Computed values

SCAN+rVV10 run on HfAu2 (I4/mmm) finished: cell volume per atom = 18 A^3/atom
DFT-HSE06 run on Al5Y (P4/mmm) finished: cell volume per atom = 19 A^3/atom
DFT-PBEsol run on Pd3Sc2Ti (P2/m) finished: cell volume per atom = 17 A^3/atom
MACE-MPA-0+D3(BJ) (machine-learned potential) run on Be2CdHgTe4 (I-4) finished: cell volume per atom = 28 A^3/atom
MACE-MPA-0 (machine-learned potential) run on Ga4SbAs3 (Cm) finished: cell volume per atom = 25 A^3/atom
DFT-r2SCAN run on Rb2KTlCl4 (P2/m) finished: cell volume per atom = 34 A^3/atom
PET-OMAD-S (machine-learned potential) run on O3SnTi (P21/m) finished: cell volume per atom = 14 A^3/atom
MS1 run on CsAg2I3 (Immm) finished: cell volume per atom = 40 A^3/atom [experiment: CsAg2I3 (Pnma): volume = 39.52 Å³/atom (diffraction)]
TM run on Bi2O6SrZr (R3) finished: cell volume per atom = 16 A^3/atom
MS0 run on CuNi2Pt3 (P4/mmm) (remark: doubtful) finished: cell volume per atom = 13 A^3/atom
rVV10 run on HfRuI6 (P-31m) finished: cell volume per atom = 36 A^3/atom
DFT-PBEsol run on AlBi2O6Ru (R-3) finished: cell volume per atom = 11 A^3/atom
HSE06+D3 run on HgB2C8N8 (P-3m1), -1.5% biaxial strain in the (0001) plane finished: cell volume per atom = 16 A^3/atom
r2SCAN+SOC run on HgS3TeZn3 (Pmm2) finished: cell volume per atom = 23 A^3/atom
DFT-PBEsol run on Au2AgNiIn2 (C2) finished: cell volume per atom = 18 A^3/atom
DFT-PBEsol run on Au2MgSn2Sr (P-3m1) finished: cell volume per atom = 23 A^3/atom
PET-MAD-S 1.6+D3(BJ) (machine-learned potential) run on AgBiF6Li2 (R3) finished: cell volume per atom = 11 A^3/atom
optB88-vdW run on Br3ClFr4 (Pm-3m) finished: cell volume per atom = 49 A^3/atom
PET-OMat-S (machine-learned potential) run on I4Na2Pb (Cmmm), +2.4% biaxial strain parallel to (001) finished: cell volume per atom = 42 A^3/atom
DFT-PBEsol run on AlBGaSb3 (C2221) finished: cell volume per atom = 25 A^3/atom
DFT-HSE06 run on Hf5Ta3V4 (I4mm) finished: cell volume per atom = 18 A^3/atom
SevenNet-l3i5+D3(BJ) (machine-learned potential) run on Ge2SSe3 (Cm) (remark: doubtful: it relaxed to a cell whose proportions differ from the given one's by over 8%) finished: cell volume per atom = 27 A^3/atom
r2SCAN+rVV10 run on PbSc2RuO6 (R3) finished: cell volume per atom = 13 A^3/atom
r2SCAN+D4 run on Cd3Cu (Pmm2) finished: cell volume per atom = 18 A^3/atom